cubic AlCs₂F₆Na, -2% biaxial strain in the (001) plane by HSE → calculated smallest direct gap 9.072 eV, energy relative to the unstrained cell 1.303 meV/atom, mean in-plane stress, positive in tension -0.655 GPa
K₃O₉SbTa₂ in P-3m1, no. 164 by evGW0@PBEsol → calculated smallest direct gap 5.185 eV
Cu₂GeHgSe₂Te₂ in Fmm2, no. 42, +0.8% biaxial strain in the (010) plane by HSE (remark: doubtful) → calculated smallest direct gap 0.369 eV
BeCN2 in I-42d, at 6 GPa by r2SCAN0 → calculated smallest direct gap 6.800 eV
O₂P in Im-3, no. 204 by RS-DDH → calculated smallest direct gap 6.481 eV
tetragonal PbTiO3 in P4mm, +2% uniaxial strain along [100] by evGW0@r2SCAN → calculated smallest direct gap 3.928 eV
Mg₅Se₂Te₄Zn in P3m1, no. 156 by HSE → calculated smallest direct gap 2.381 eV, hole mass (harmonic mean over directions) 0.432 m_e
cubic AsB in F-43m, no. 216, +1% uniaxial strain along [001] by SCAN+rVV10 → calculated smallest direct gap 3.496 eV [expt.: unstrained AsB (zinc blende, F-43m): smallest direct gap = 4.12 eV (300 K, spectroscopic ellipsometry)]
AsF₆O₂P in P-1, no. 2, at 2 GPa by HSE06+D3(BJ) → calculated smallest direct gap 7.484 eV
F₆ScTl in R-3, no. 148 by HISS → calculated smallest direct gap 7.844 eV
GeSe in R-3m, no. 166 by r2SCAN+rVV10 (remark: doubtful: the gap is so narrow that the bands may be crossed or inverted) → calculated smallest direct gap 0.274 eV [expt.: GeSe (orthorhombic layered, Pnma): smallest direct gap = 1.21 eV (300 K, photoreflectance)]
half-Heusler ZrIrAs in F-43m by HSE → calculated smallest direct gap 1.093 eV
In₂SSe in Cm, no. 8 by DD-r2SCANH → calculated smallest direct gap 2.243 eV
Mg5ZnTe6 in P-31m, -2% uniaxial strain along [0001] by HISS+SOC → calculated smallest direct gap 0.443 eV, energy relative to the unstrained cell 2.919 meV/atom, uniaxial stress, positive in tension -1.815 GPa
full-Heusler Fe₂GaV, -2.25% biaxial strain in the (001) plane, other dimensions held by HSE (remark: doubtful) → calculated smallest direct gap 1.806 eV
GeO₄Zr in Cmmm, no. 65, +0.75% biaxial strain in the (001) plane by HSE → calculated smallest direct gap 3.102 eV, energy relative to the unstrained cell 1.380 meV/atom, mean in-plane stress, positive in tension 2.858 GPa
hexagonal CdTe, +0.5% uniaxial strain along [0001] by sX-LDA → calculated smallest direct gap 1.338 eV, energy relative to the unstrained cell 0.072 meV/atom, uniaxial stress, positive in tension 0.276 GPa [expt.: CdTe (P63mc): band gap = 1.47 eV (film, UV-Vis absorption)]
SnS2 in R-3m, +4.5% uniaxial strain along [1-100], other dimensions held by HSE06+D3(BJ) → calculated smallest direct gap 2.431 eV, energy relative to the unstrained cell 18.26 meV/atom, uniaxial stress, positive in tension 5.697 GPa [expt.: unstrained SnS2 (P-3m1): smallest direct gap = 2.88 eV (optical measurement)]
wurtzite AlSb by HSEsol → calculated smallest direct gap 1.554 eV [expt.: AlSb (F-43m): smallest direct gap = 2.2 eV (Gamma-point gap)]
Al₂Se₄Zn in P-42m, no. 111, +1.5% uniaxial strain along [110], other dimensions held by HISS → calculated smallest direct gap 3.445 eV, energy relative to the unstrained cell 1.838 meV/atom, uniaxial stress, positive in tension 1.633 GPa [expt.: Al2Se4Zn (I-4): band gap = 3.52 eV (at 13 K, by optical spectroscopy, on a single crystal)]
AlBiO3 in C2/m, +2% biaxial strain in the (001) plane by GW (G0W0@r2SCAN) → calculated smallest direct gap 4.778 eV
Be₄S₃Te in Pm, no. 6 by HSE → calculated smallest direct gap 2.481 eV
In₂N₄ScY in I4/mmm, no. 139, at 16 GPa by HSE → calculated smallest direct gap 1.859 eV
AsIn₈P₇ in F-43m, no. 216 by GGA-PBEsol → calculated smallest direct gap 0.429 eV